compound; symmetry; functional; V/N [A^3/atom]; lab value
Rh-Cu-Al compound Rh3CuAl2; P4/mmm; HSE06; 13.0; -
barium scandium copper telluride (BaScCuTe3); P2_1/m; r2SCAN; 30.9; -
ruthenium zirconium silicide (Ru3ZrSi2); P-3m1; SCAN+rVV10; 13.7; -
Al3GaN2P2; Cmm2; PET-OMat-S (machine-learned potential); 15.3; -
Sc-Zr-Al compound ScZrAl; P4/nmm; LDA; 19.7; -
zirconium tin oxide (ZrSnO4); P2_1/c; PET-OMAD-S (machine-learned potential); 12.5; -
CdZn4Se4Te; Imm2; r2SCAN; 25.0; -
Zr-Ag-Au-Zn compound Zr2AgAuZn2; P-6m2; PBEsol; 17.2; -
GeO2; Pna2_1; r2SCAN; 15.4; GeO2 (P42/mnm): volume = 9.26 Å³/atom (diffraction)
Rb2PoCl6; I4/m; SG4; 32.7; -
In3YSb2Te6; Cm; PBEsol; 32.2; -
Al3PAs2; P3m1; B1WC; 21.8; -